First-principles data

Q: What does r2SCAN+U give for La2MnAlO6 (P21/c)?
A: The volume is 11.5 Å³/atom.

Task: estimate the r²SCAN result for UAu2 intermetallic (#191).
Answer: density 16.73 g cm⁻³, decomposition energy ΔE_d (compound minus competing phases) -99 meV/atom, energy of cohesion 4.59 eV atom⁻¹ and DOS at E_F 0.39 per eV per atom

Task: estimate the PBE result for zinc vanadium oxide (ZnV2O6) (#12).
Answer: magnetization M 0.00 Bohr magnetons per atom

Task: estimate the r2SCAN+rVV10 result for η-Nb4Ni2C.
Answer: density 8.46 g cm⁻³, decomposition energy ΔE_d (compound minus competing phases) -18 meV/atom, energy of cohesion 6.78 eV atom⁻¹ and DOS at E_F 1.03 per eV per atom

Task: estimate the r2SCAN+rVV10 result for thallium gold telluride (Tl3Au4Te3) (#2).
Answer: formation energy per atom -0.17 eV atom⁻¹

Task: estimate the r2SCAN+rVV10 result for rubidium sodium sulfide (RbNaS) (#194).
Answer: calculated band gap 2.77 eV

Task: estimate the r²SCAN result for Gd4Ag15In5 intermetallic (#160).
Answer: volume 20.5 Å³/atom

Task: estimate the HSE06 result for ZnS2O7 (#5).
Answer: formation energy per atom -1.36 eV atom⁻¹

Task: estimate the PBE result for L12 Co3Pt.
Answer: density 12.57 g cm⁻³, decomposition energy ΔE_d (compound minus competing phases) 42 meV/atom, energy of cohesion 5.20 eV atom⁻¹ and DOS at E_F 1.31 per eV per atom

Task: estimate the a fit to the RPA's screening (on r2SCAN's bands) result for InSiSe3 (#148).
Answer: range-separation parameter 1.21 Å⁻¹

Experimentally, CeTi2O6 (C2/c) has a volume of 12.28 Å³/atom (diffraction).
Task: estimate the r²SCAN result for CeTi2O6 (C2/c).
Answer: volume 11.8 Å³/atom

Task: estimate the r²SCAN result for silver molybdenum telluride (AgMo3Te3) (#176).
Answer: incompressibility 40 GPa

Q: What does r2SCAN+rVV10 give for RbBe2CN3 (#15)?
A: The volume is 14.2 Å³/atom.

Task: estimate the r²SCAN result for RbIF4 (#140).
Answer: formation energy per atom -2.04 eV atom⁻¹

When ScAlO3 (Pnma) is measured, the density is 4.28 g/cm³ (perovskite).
Q: What does PBE give for ScAlO3 perovskite (Pnma)?
A: The density is 4.18 g cm⁻³, the decomposition energy ΔE_d (compound minus competing phases) is 29 meV/atom and the energy of cohesion is 6.62 eV atom⁻¹.

Task: estimate the r²SCAN result for NaMoClF3 (Cc).
Answer: largest atomic magnetic moment 1.59 Bohr magnetons, μ_0M 0.00 T and energy of the lowest non-ferromagnetic order relative to the ferromagnetic state -19 meV per magnetic atom

As measured, InSb (F-43m) has a volume of 34.12 Å³/atom (diffraction).
Q: What does r²SCAN give for β-tin-type InSb (#119)?
A: The volume is 27.6 Å³/atom.

Q: What does r²SCAN give for Na5Mn6Sb4As2 (#35)?
A: The magnetization M is 0.00 Bohr magnetons per atom.

Task: estimate the r2SCANh result for CsMg2Se2Br (#26).
Answer: calculated minimum direct band gap 3.85 eV and density 3.67 g cm⁻³

Task: estimate the r²SCAN result for the (110) surface of CeOs2B2C (I4/mmm).
Answer: surface energy 1.82 J/m²

Q: What does r²SCAN give for MnBi2 intermetallic (#140)?
A: The largest atomic magnetic moment is 4.10 Bohr magnetons, the μ_0M is 0.00 T, the magnitude of the spin polarization at the Fermi level is 0.0 % and the energy of the lowest non-ferromagnetic order relative to the ferromagnetic state is -11 meV per magnetic atom.

Task: estimate the r2SCAN+U result for TlFe2F7 (Ima2).
Answer: formation energy per atom -2.52 eV atom⁻¹

Task: estimate the r2SCAN+rVV10 result for Rh3TeBr7 (P3m1).
Answer: density 5.83 g cm⁻³, decomposition energy ΔE_d (compound minus competing phases) 10 meV/atom and energy of cohesion 3.30 eV atom⁻¹

Q: What does r2SCAN+U give for lithium magnesium manganese fluoride (Li2MgMnF6) (#146) (remark: the magnetic order is undecided)?
A: The largest atomic magnetic moment is 4.23 Bohr magnetons, the μ_0M is 0.56 T and the energy of the lowest non-ferromagnetic order relative to the ferromagnetic state is 0.0 meV per magnetic atom.